DFT results

Within r2SCAN meta-GGA, tetragonal Sc₂Ag₃ (I4/mmm) (at 2.5 GPa) is found to have a change in volume of -2.498 %. In the lab, unstrained MoN (P63mc) shows a band gap of 0 eV (a metal, no gap). hexagonal molybdenum mononitride (MoN) (P6₃/mmc) (-0.5% uniaxial strain along [0001]) was studied in HSE06 hybrid DFT, where its calculated band gap equals 0.00 eV.